How well do first-principles methods describe YTiSi (P4/nmm)?

Lattice constant a
- calculated, PBEsol: 3.993 Å
- calculated, r2SCAN: 4.043 Å
- calculated, PBE: 4.037 Å
- lab: 4.029 Å (powder X-ray diffraction)

Lattice constant c
- calculated, r2SCAN: 7.56 Å
- calculated, PBEsol: 7.506 Å
- calculated, PBE: 7.59 Å
- lab: 7.543 Å (powder X-ray diffraction)